First-principles data

Q: What does GGA-PBEsol give for Zn at the Ga position (Zn_Ga) in Ga1 N3 Sc2 [I4/mmm, No. 139] (site fraction 1/5)?
A: The a-axis length is 3.123 Å, the lattice constant c is 13.23 Å, the average distance from the dopant site to its 6 nearest neighbors is 2.280 Å and the ΔV/V (per-atom volumes) is 0.412 %.

Task: estimate the GGA-PBE result for B at the C position (B_C) (site 4 of 4) in C3 Si2 [I-4m2, No. 119] (x_B = 3.33%).
Answer: a-axis length 2.987 Å, lattice constant c 21.57 Å, average distance from the dopant site to its 4 nearest neighbors 1.909 Å and ΔV/V (per-atom volumes) 0.812 %

Q: What does PBE+D3(BJ) give for Ga4 Se3 Te1 [P3m1, No. 156]?
A: The a-axis length is 3.861 Å and the lattice constant c is 15.99 Å.

Task: estimate the PBE+D3(BJ) result for S3 Se1 Sn1 Ta1 [Pm, No. 6].
Answer: a-axis length 5.764 Å, b-axis lattice constant 3.561 Å, lattice constant c 6.525 Å, density ρ 5.887 g/cm3, mean nearest-neighbor separation 2.494 Å and β (conventional cell) 90.41 degrees

Task: estimate the GGA-PBE result for Se substituting for As (next to 4 Ga) in Ga2AlPAs2 [P3m1] (1 in 8).
Answer: a-axis length 4.029 Å, lattice constant c 9.831 Å, average distance from the dopant site to its 4 nearest neighbors 2.587 Å and ΔV/V (per-atom volumes) 1.568 %

Task: estimate the GGA-PBEsol result for 2H-AgAlO2.
Answer: a-axis length 2.882 Å, lattice constant c 12.18 Å, density ρ 6.325 g/cm3, mean nearest-neighbor separation 1.962 Å and mean separation ⟨d⟩ between aluminum and its 6 closest neighbors 1.920 Å
Measurements on it find a = 2.896, c = 12.219 Å (structure determination).

Task: estimate the r²SCAN result for wurtzite MgO [P63mc].
Answer: a-axis length 3.289 Å, lattice constant c 5.033 Å, density ρ 2.839 g/cm3, mean nearest-neighbor separation 1.971 Å and shortest interatomic distance 1.971 Å
In the lab, MgO (Fm-3m) shows a density of 3.58 g/cm³ (Irtran 5).

Q: What does GGA-PBEsol give for C1 Ge1 Si2 [P3m1, No. 156]?
A: The a-axis length is 3.482 Å, the lattice constant c is 11.80 Å, the density ρ is 3.775 g/cm3, the mean nearest-neighbor separation is 2.038 Å and the shortest interatomic distance is 1.881 Å.

Task: estimate the GGA-PBEsol result for C at the N position (C_N) in N1 Sc1 [I4/mmm, No. 139] (-1% biaxial strain in the (001) plane, 1/16 doping).
Answer: a-axis length 3.126 Å, lattice constant c 4.517 Å, average distance from the dopant site to its 6 nearest neighbors 2.243 Å and ΔV/V (per-atom volumes) 0.404 %

Task: estimate the GGA-PBEsol result for Bi at the Ti position (Bi_Ti) (site 1 of 3) in Hf1 O8 Ti3 [Cm, No. 8] (site fraction 1/9).
Answer: a-axis length 10.72 Å, b-axis lattice constant 3.881 Å, lattice constant c 7.704 Å, average distance from the dopant site to its 6 nearest neighbors 2.177 Å and ΔV/V (per-atom volumes) 3.964 %

Q: What does PBE+D3(BJ) give for As substituting for Te in WSeTe [P63mc] (1 in 8)?
A: The a-axis length is 3.381 Å, the lattice constant c is 13.06 Å, the average distance from the dopant site to its 3 nearest neighbors is 2.556 Å and the ΔV/V (per-atom volumes) is -1.703 %.

Q: What does GGA-PBE give for Cd2 S3 Zn1 [Cmc21, No. 36]?
A: The a-axis length is 4.059 Å, the b-axis lattice constant is 21.34 Å and the lattice constant c is 6.650 Å.

Task: estimate the GGA-PBE result for Sn at the Bi position (Sn_Bi) in Bi2 O2 Se1 [I4/mmm, No. 139] (site fraction 1/10).
Answer: a-axis length 3.915 Å, lattice constant c 12.37 Å, average distance from the dopant site to its 4 nearest neighbors 2.246 Å and ΔV/V (per-atom volumes) -0.898 %

Q: What does GGA-PBE give for W substituting for Ga in ScGaO3 [R3c] (1 in 8)?
A: The a-axis length is 5.243 Å, the lattice constant c is 14.07 Å, the average distance from the dopant site to its 6 nearest neighbors is 2.108 Å and the ΔV/V (per-atom volumes) is 1.266 %.

Q: What does r²SCAN give for Ge at the P position (Ge_P) (site 2 of 4) in Al3 As1 B2 P4 [R3m, No. 160] (site fraction 1/16)?
A: The a-axis length is 3.626 Å, the lattice constant c is 46.02 Å, the average distance from the dopant site to its 4 nearest neighbors is 2.281 Å and the ΔV/V (per-atom volumes) is 0.172 %.

Q: What does GGA-PBEsol give for HfZrS4 [P21/c]?
A: The a-axis length is 6.753 Å, the b-axis lattice constant is 6.259 Å, the lattice constant c is 6.751 Å, the density ρ is 5.098 g/cm3, the mean nearest-neighbor separation is 2.502 Å and the β (conventional cell) is 114.7 degrees.

Task: estimate the GGA-PBEsol result for Mg substituting for Sb in GeSb2Te4 [R-3m] (1 in 8).
Answer: a-axis length 4.187 Å, lattice constant c 39.73 Å, average distance from the dopant site to its 6 nearest neighbors 2.986 Å and ΔV/V (per-atom volumes) -0.447 %

Task: estimate the GGA-PBEsol result for Pt1 Rh1 [R-3m, No. 166].
Answer: a-axis length 2.729 Å and lattice constant c 13.28 Å

Q: What does GGA-PBEsol give for Fe at the Rh position (Fe_Rh) in Ir1 O4 Rh1 [Cmmm, No. 65] (site fraction 1/4)?
A: The a-axis length is 6.271 Å, the b-axis lattice constant is 6.329 Å, the lattice constant c is 3.095 Å, the average distance from the dopant site to its 6 nearest neighbors is 1.901 Å and the ΔV/V (per-atom volumes) is -2.002 %.

Q: What does r²SCAN give for K substituting for Ba in BaSrZrGeO6 [F-43m] (1 in 4)?
A: The a-axis length is 8.002 Å, the average distance from the dopant site to its 12 nearest neighbors is 2.849 Å and the ΔV/V (per-atom volumes) is -0.524 %.

Q: What does GGA-PBE give for Sn at the Al position (Sn_Al) in Al1 In1 N3 Sc1 [Cc, No. 9] (site fraction 1/6)?
A: The a-axis length is 10.35 Å, the b-axis lattice constant is 5.961 Å, the lattice constant c is 5.414 Å, the average distance from the dopant site to its 4 nearest neighbors is 2.085 Å and the ΔV/V (per-atom volumes) is 3.092 %.

Task: estimate the GGA-PBE result for WC-type WN.
Answer: a-axis length 2.865 Å, lattice constant c 2.912 Å, density ρ 15.87 g/cm3, mean nearest-neighbor separation 2.204 Å and shortest interatomic distance 2.204 Å
In experiments on it, a = 2.893, c = 2.826 Å (delta, hexagonal) and the density is 15940 kg/m³ (hexagonal).

Q: What does GGA-PBE give for Al7 Cu1 [R-3m, No. 166]?
A: The a-axis length is 2.855 Å, the lattice constant c is 53.82 Å, the density ρ is 3.311 g/cm3, the mean nearest-neighbor separation is 2.750 Å and the shortest interatomic distance is 2.599 Å.

Task: estimate the GGA-PBEsol result for Ru2 Si1 [Pnma, No. 62].
Answer: a-axis length 5.237 Å, b-axis lattice constant 3.994 Å, lattice constant c 7.381 Å, density ρ 9.904 g/cm3, mean nearest-neighbor separation 2.438 Å and shortest interatomic distance 2.436 Å
Measurements on it find a density of 9.749 g/cm³ (X-ray).